Computed values

ZnGeN₂ (zinc germanium nitride) in R3m, No. 160, Ga substitutional on Zn, on 1 of 7 sublattice sites by DFT-PBEsol -> unit-cell parameter a 3.209 Å, unit-cell edge length c 15.65 Å, average distance from the dopant site to its 4 nearest neighbors 1.936 Å, relative change in volume per atom 0.931 %
WMo2 in Fmmm, (001) surface, 20.0 Å film by DFT (LDA) -> vacuum work function 4.54 eV
MoIr in R3̄m, No. 166, neutral H interstitial, Ir-rich environment, 32 atoms per supercell by DFT-PBE (remark: doubtful: it includes the strain energy of another functional's geometry) -> energy of formation 0.54 eV
L12 AgPt3 in Pm-3m, (111) surface, 6.8 Å film by EAM (force field) -> specific surface energy 1.89 J/m^2
Janus PtSSe in P3m1, No. 156, ultrathin sheet, 1L nanosheet by LDA (VWN) -> calculated lowest direct band-gap energy E_dir 1.574 eV
Au₂In₂SnSb in Amm2, No. 38 by MACE-MPA-0 (machine-learned potential) -> Hill shear modulus 9.27 GPa, VRH Young's modulus 26.46 GPa, maximum zone-centre phonon frequency ω_max of the modelled cell 128.5 1/cm, ΔE_mix vs. Amm2 AuInSn and Amm2 AuInSb -5.550 meV atom⁻¹, Poisson's ratio (Hill) 0.427, polycrystalline P-wave velocity 2.804 km/s
Ti₃Ta₃Al₂C₄ in P3m1, No. 156 by MS2 (remark: doubtful: it includes the strain energy of another functional's geometry) -> E_f -0.72 eV/atom
BeCdHgSe3 in P3m1, (11-20) surface, 4.1 Å film by PET-MAD-S 1.6 (machine-learned potential) -> specific surface energy 0.17 J/m^2
GdCo₃B₂ in P6/mmm, No. 191 by PBE+U -> near-Fermi-level density of states (DOS, window half-width ≈ 0.4 eV) 0.607 states/eV per atom, electron spin polarization in an energy window around EF 6.64 %, largest local magnetic moment (spin contribution) 6.914 Bohr magnetons
RuPt in Pmn2₁, No. 31 by optB88-vdW -> near-Fermi-level density of states (DOS, window half-width ≈ 0.2 eV) 1.217 states/eV per atom
Ti₃AlN₄ in P3m1, No. 156, neutral N-site vacancy (site 3 of 4), 32-atom simulation cell, with respect to the elemental phases by DFT-PBEsol -> energy of formation 4.23 eV
Zr₄CN₃ in Pm3̄m, No. 221 by rVV10 (remark: doubtful: it includes the strain energy of another functional's geometry) -> ΔE_mix vs. Fm3̄m ZrN and Fm3̄m ZrC -29.23 meV atom⁻¹
Sn4S3Se4Te in P3m1 by r2SCAN+D3(BJ) -> unit-cell parameter a 3.791 Å, unit-cell edge length c 24.80 Å
ordered Mg₀.₂₅Zn₀.₇₅O(112̄0) slab in R3m, No. 160, d_slab = 4.8 Å by PBE+D3(BJ) -> electron affinity 3.88 eV
TiV₄Si₃(101) slab in I4/mcm, No. 140, d_slab = 4.2 Å by DFT-r2SCAN (remark: doubtful: it includes the strain energy of another functional's geometry) -> specific surface energy 2.16 J/m^2
hexagonal LiZnSb in P63mc by DFT-PBE -> V/N 20.8 Å^3/atom
MoSSe in P-6m2 by DFT-r2SCAN -> calculated largest energy gap near the Fermi level 0.704 eV, calculated ε(lowest unoccupied) − ε(highest occupied) 0.704 eV [observed: MoSSe (Janus 1H monolayer, P3m1): optical gap 1.75 eV (monolayer, 77 K, photoluminescence)]
TiGeSi(001) slab in C2/c, No. 15, d_slab = 10.8 Å by DFT-PBEsol -> specific surface energy 1.91 J/m^2
fluorite-type cobalt disilicide by MACE-MPA-0 (machine-learned potential) -> E_f -0.49 eV/atom [observed: formation enthalpy -24.6 kcal/mol (298 K)]
moganite (SiO2) in C2/c, (001) surface, 10.3 Å film by HSE06@PBE -> electron affinity 4.15 eV [observed: SiO2 (phase not stated): electron affinity 0.9 eV]
Ga2Al2Se3S in P3m1 by r2SCAN+D3(BJ) (remark: doubtful: it includes the strain energy of another functional's geometry) -> E_f -0.80 eV/atom
InLiO in P4/mmm, No. 123 by WC -> near-Fermi-level density of states (DOS, window half-width ≈ 0.4 eV) 0.164 states/eV per atom
AgAlO₂ (silver aluminate) in P6₃/mmc, No. 194, Si substitutional on Al, on 1 of 8 sublattice sites by DFT-PBEsol -> ΔE_sub 1.80 eV
AlN (aluminum nitride), (001)-oriented film, ca. 10 Å thick by revPBE -> electron affinity 1.32 eV
NaHg₂(101̄0) slab in P6/mmm, No. 191, d_slab = 13.4 Å by DFT-PBE -> specific surface energy 0.37 J/m^2
Hg3B2O6 in R-3c, sheet, 2 layers by DFT (LDA) -> calculated bandgap 2.95 eV
Cu2Sb-type manganese aluminum germanide(100) slab in P4/nmm, No. 129, d_slab = 5.8 Å by DFT (LDA) (remark: doubtful: it includes the strain energy of another functional's geometry) -> specific surface energy 1.79 J/m^2
Li2GaAlO4 in C2/m, (010) surface, 7.2 Å film by HSE06@PBE -> E_vac − E_VBM 7.16 eV
In₂Bi(112̄0) slab in P6₃/mmc, No. 194, d_slab = 8.3 Å by DFT-PBE -> specific surface energy 0.26 J/m^2
Na₂MnCl₄(010) slab in Pbam, No. 55, d_slab = 12.0 Å by DFT-PBE -> specific surface energy 0.20 J/m^2
AgCu₂Sn(100) slab in Pmn2₁, No. 31, d_slab = 6.7 Å by PET-OMAD-S (machine-learned potential) -> specific surface energy 0.91 J/m^2
MgPd₃N₃F₃ in Pm, No. 6 by DFT-PBEsol -> near-Fermi-level density of states (DOS, window half-width ≈ 0.4 eV) 0.404 states/eV per atom